Computed values

When triclinic WNb₄ (#2) is calculated with PBEsol, the computed VBM–CBM gap is 0.00 eV. When hexagonal PdZn₅ (#189) is calculated with BEEF-vdW, the heat of formation is -0.22 eV per atom. When trigonal Zr₃S₄Te₂ (#156) (-3% biaxial strain in the (0001) plane) is calculated with HSE12s, the computed VBM–CBM gap is 0.00 eV. We ran HSE06 on rhombohedral In₃Al₂As₃Sb₂ (#160) and found that its computed direct band gap is 0.197 eV. When trigonal CoAg₃C₆N₆ (#162) is calculated with r2SCAN (remark: without LO-TO splitting), the highest Γ-point phonon frequency is 2266 cm^-1. As measured, it has a highest zone-centre phonon of 2205 cm⁻¹ (80 K, Raman spectroscopy). We ran OFR2 on tetragonal TiPd₃ (#139) and found that its DOS within ~0.2 eV of EF is 0.504 states/eV per atom and its Fermi velocity averaged over the Fermi surface is 3.623 10⁵ m/s. When orthorhombic HfZr₃C₂N₂ (#65) is calculated with HSE06, the DOS within ~0.2 eV of EF is 0.227 states/eV per atom. When monoclinic Ca₂LaTaO₆ (#12) is calculated with vdW-DF2, the harmonic average of the effective mass of holes over crystal directions is 2.362 m₀. We ran HSE06 on NbRhCo2 (P4/mmm) and found that its DOS within ~0.2 eV of EF is 0.368 states/eV per atom, its Fermi velocity averaged over the Fermi surface is 5.149 10⁵ m/s, its VRH shear modulus G is 159.9 GPa, its Young's modulus (Voigt–Reuss–Hill average) is 401.1 GPa, its C11 is 440.9 GPa and its C12 is 209.5 GPa. We ran HISS on monoclinic CaFeOS (#4) (+2.4% biaxial strain in the (100) plane) and found that its maximum site-projected spin moment is 3.392 μ_B, its elastic strain energy is 9.144 meV atom⁻¹ and its average of the two in-plane principal stresses (tension taken as positive) is 3.353 GPa. When tetragonal InAl₂NP₂ (#119) (-4.5% uniaxial strain along [001]) is calculated with r2SCAN, the a-axis length is 3.784 Å, the c-axis length is 14.63 Å, the density ρ is 3.880 g/cm³, the mean nearest-neighbour distance is 2.198 Å, the d_min(P–first shell) is 2.318 Å and the d_max from P to its first coordination shell is 2.470 Å. We ran HSE06 on monoclinic SbSO₃F (#11) and found that its atomic volume is 18.0 Å³/atom. We ran PBEsol on Ga4P2AsSb (Pmm2) and found that its me* is 0.06 m₀. When rhombohedral CsNbO₃ (#160) is calculated with HSE06, the computed VBM–CBM gap is 4.80 eV. We ran r2SCAN on orthorhombic Ba₂SiS₄ (#40) (remark: without LO-TO splitting) and found that its highest Γ-point phonon frequency is 523 cm^-1. When cubic Cs₂Se (#225) is calculated with r2SCAN, the computed VBM–CBM gap is 2.15 eV. We ran PBEsol on AgCuAl2 (Cm) and found that its atomic volume is 14.7 Å³/atom. When hexagonal TiSn (#194) (on the lattice of TiGe) is calculated with PET-OMAD-S (machine-learned potential) (remark: without LO-TO splitting), the highest Γ-point phonon frequency is 378 cm^-1. When Ti3Rh (Fm-3m) is calculated with HSE06 (remark: not the ground state), the lowest Γ-point phonon frequency excluding acoustic modes (imaginary reported as negative) is 179.7 cm^-1. When monoclinic SnGe₃Se₃Te (#6) (-2.4% biaxial strain in the (001) plane) is calculated with rVV10, the lowest Γ-point phonon frequency excluding acoustic modes (imaginary reported as negative) is 26.24 cm^-1. We ran AM05 on tetragonal Ti₂Ag (#139) (remark: without LO-TO splitting) and found that its highest Γ-point phonon frequency is 296 cm^-1. When MgCoB (P4/nmm) is calculated with r2SCAN, the product of resistivity and electron mean free path along the c direction is 27.84 10⁻¹⁶ Ω m². When rhombohedral InGa₆P₇ (#160) is calculated with HSE06, the atomic volume is 21.1 Å³/atom. We ran PBEsol on Al5P2As2Sb (R3m) and found that its C33 is 142.2 GPa, its C44 is 33.62 GPa, its Hill-averaged Poisson ratio is 0.272, its empirically predicted hardness HV is 5.863 GPa, its longitudinal wave velocity of the polycrystalline aggregate is 6.051 km s⁻¹ and its polycrystalline transverse sound velocity is 3.388 km s⁻¹.